PET-OMat-S+D3(BJ) (machine-learned potential) run on CaSnO3 (Pnma) finished: mean atomic volume = 12.6 Å³ per atom; vs experiment: volume 12.42 Å³/atom (diffraction)
optB88-vdW run on ordered YSc0.5In0.5N2 (Cmmm) finished: frequency of the lowest Γ-point optical mode (negative values denote imaginary frequencies) = 88.68 cm^-1